DFT results

| formula | space group | case | method | remark | result | measured |
|---|---|---|---|---|---|---|
| tantalum(IV) telluride | P6̄m2 | 2D sheet, layer number N = 1 | r2SCAN | - | calculated E_gap 0.00 eV | bulk TaTe2 (C2/m): band gap 0 eV (metallic, no gap) |
| Y₂RuNi₃Ga₄ | P4̄m2 | neutral Ga-site vacancy (site 1 of 3), 30-atom supercell | PBEsol | - | average DOS within approximately ±0.4 eV of the Fermi level 0.633 states/eV per atom | - |
| Zr₂PtGe | P2₁/m | - | PBEsol | - | bulk modulus B_0 154 GPa | - |
| Hf₂ZrIrAu₂Al₃ | Amm2 | (010) facet, slab thickness = 17.5 Å | HSE06 | doubtful: it includes the strain energy of another functional's geometry | specific surface energy 1.99 J/m^2 | - |
| MnPd₆Bi | P4/mmm | neutral Bi-site vacancy, 32-atom cell, μ_i = μ_i(pure element) | r2SCAN | - | E_form 2.42 eV | - |
| wurtzite ZnS | P63mc | Ag substituting for Zn, 1 in 18 | LDA | doubtful | total magnetic moment per cell 0.271 Bohr magnetons; largest on-site spin moment 0.055 Bohr magnetons | - |
| beryllia | P6₃/m | neutral H interstitial defect, beryllium-rich, 36 atoms/cell | MS2 | doubtful: it includes the strain energy of another functional's geometry | E_form 2.49 eV | - |
| Cd₃Zn₂SSe₄ | R3m | (112̄0) facet, slab thickness = 4.1 Å | HSE06 | - | calculated minimum direct band gap 3.005 eV | - |